Simulation summary

When tetragonal Tl$_{4}$Pa$_{5}$O$_{15}$ [P4/mmm] is calculated with r2SCAN meta-GGA, the net moment is 0.00 μB/atom.
When NaCa3GeSe3 [I-43m] is calculated with r2SCAN meta-GGA, the net moment is 0.00 μB/atom.
When cubic LiTl$_{8}$YCu$_{6}$F$_{24}$ [Pm$\bar{3}$] is calculated with DFT (PBEsol), the net moment is 0.15 μB/atom.
When triclinic MgHfGe$_{3}$O$_{9}$ [P$\bar{1}$] is calculated with DD-r2SCANH with spin-orbit coupling, the calculated band gap is 5.70 eV.
When tetragonal Sr$_{4}$AsTe$_{2}$Br [I4/mmm] is calculated with HSE06 hybrid DFT, the calculated least direct gap is 1.99 eV and the calculated band gap with spin-orbit coupling is 1.87 eV.
When trigonal Sc$_{18}$Sn$_{4}$N$_{17}$ [P$\bar{3}$m1] is calculated with r2SCAN+rVV10, the density is 4.96 g/cm³, the energy above competing phases is 20 meV/atom, the cohesive energy is 6.38 eV/atom and the states at Fermi level is 0.13 per eV per atom.
We ran HSE06 hybrid DFT on cubic Ga$_{3}$AlO$_{6}$ [Ia$\bar{3}$] and found that its calculated least direct gap is 5.12 eV. When Al0.5Ga1.5O3 (alloy, monoclinic beta, C2/m) is measured, the band gap is 5.15 eV (film, XPS energy loss onset).
When Dion–Jacobson potassium calcium niobate [P2$_{1}$/m] is calculated with r2SCAN meta-GGA (remark: no self-trapped carrier was found), the electron self-trapping energy is 0.00 eV.
When Zn3In2O6 [R3m] is calculated with HSE06 hybrid DFT, the calculated least direct gap is 2.23 eV and the calculated band gap with spin-orbit coupling is 2.22 eV. As measured, Zn3In2O6 (lamellar, wurtzite-type ZnO slabs interspersed with InO3 lamella, R-3m) has a band gap of 2.6 eV.
We ran r2SCAN meta-GGA on the (032) surface plane of monoclinic InGa$_{3}$Ge$_{2}$S$_{2}$ [Pc] (remark: may be polar) and found that its surface energy is 0.60 J/m2.
We ran r2SCAN meta-GGA on Ti2V2O9 [C2/m] and found that its energy of formation is -2.83 eV/atom.
When Nb5MoTe4 [Cmmm] is calculated with r2SCAN+rVV10, the net moment is 0.00 μB/atom.
We ran r2SCAN+rVV10 on the (10$\bar{1}$0) surface plane of rhombohedral Zr$_{2}$Be$_{17}$ [R$\bar{3}$m] and found that its surface energy is 2.96 J/m2.
We ran r2SCAN meta-GGA on the (001) surface plane of orthorhombic Y$_{2}$Ni$_{2}$Sn [Immm] (nonmagnetic calculation) and found that its work function is 2.33 eV.
We ran r2SCAN meta-GGA on BaPtGe [P213] and found that its net moment is 0.00 μB/atom.
When a dilute Cu impurity in orthorhombic Hf$_{2}$WC$_{3}$ [Immm] is calculated with r2SCAN meta-GGA, the heat of solution of Cu is 2.48 eV, the heat of solution of Cu at saturation is 2.48 eV, the change of volume by one atom of Cu is 9.6 Å³ and the excess of the heat at saturation over that from the element is 0.00 eV.
When V4C2H [P-3m1] is calculated with r2SCAN meta-GGA, the mean surface energy of the equilibrium shape is 1.61 J/m², the share of the equilibrium shape on its main form of face is 57 %, the flatness of the equilibrium shape is 2.77, the elongation of the equilibrium shape is 1, the sphericity of the equilibrium shape is 0.72 and the formation energy of a 5 nm particle is -0.362 eV per atom.
We ran r2SCAN meta-GGA on the (118) surface plane of tetragonal Be$_{4}$GeN$_{4}$ [P4$_{2}$/nmc] and found that its surface energy is 1.97 J/m2.
We ran r2SCAN meta-GGA on the (001) surface plane of monoclinic Zn$_{10}$InGa$_{3}$O$_{16}$ [P2/m] and found that its ionization energy is 6.62 eV.
When orthorhombic Mg$_{8}$TiHg$_{6}$Zn [Pmm2] is calculated with r2SCAN meta-GGA, the density is 7.88 g/cm³, the cohesive energy is 1.56 eV/atom and the states at Fermi level is 0.34 per eV per atom.
When trigonal LiZr$_{2}$N$_{3}$ [P3$_{1}$12] is calculated with r2SCAN meta-GGA, the net moment is 0.00 μB/atom.
We ran HSEsol on K2Ba2(O2)3 [C2/m] and found that its energy of formation is -1.62 eV/atom.
We ran r2SCAN+U on Cu6Ge5O14(CO4) [P1] and found that its shear modulus is 27 GPa and its Young's modulus is 71 GPa.
We ran r2SCAN+rVV10 on monoclinic AsSeBr [P2$_{1}$/c] and found that its energy of formation is -0.27 eV/atom.
We ran r2SCAN meta-GGA on CsTi2As2O [I4/mcm] (remark: the magnetic order is undecided) and found that its net moment is 0.05 μB/atom.
When orthorhombic CuSiB$_{6}$ [Cmce] is calculated with HSE06 hybrid DFT, the net moment is 0.00 μB/atom.
We ran r2SCAN+rVV10 on orthorhombic HgZnCl$_{4}$ [I222] and found that its energy of formation is -1.06 eV/atom.
We ran r2SCAN+rVV10 on the (01$\bar{1}$1) surface plane of trigonal CaBe$_{2}$As$_{2}$ [P$\bar{3}$m1] and found that its ionization energy is 3.90 eV.
We ran r2SCAN meta-GGA on the (100) surface of Ti2GeSi3 [C2] and found that its surface energy is 1.78 J/m2.
We ran r2SCAN meta-GGA on the (10$\bar{1}$1) surface plane of trigonal ReAu$_{5}$Bi$_{3}$Sb$_{3}$As$_{6}$ [P$\bar{3}$] and found that its surface energy is 0.37 J/m2.
When monoclinic Pb$_{3}$HfO$_{8}$ [P2] is calculated with r2SCAN+rVV10, the bulk modulus is 135 GPa.
When the (001) surface plane of monoclinic thallium indium diselenide [C2/c] is calculated with r2SCAN+rVV10, the surface energy is 0.25 J/m2.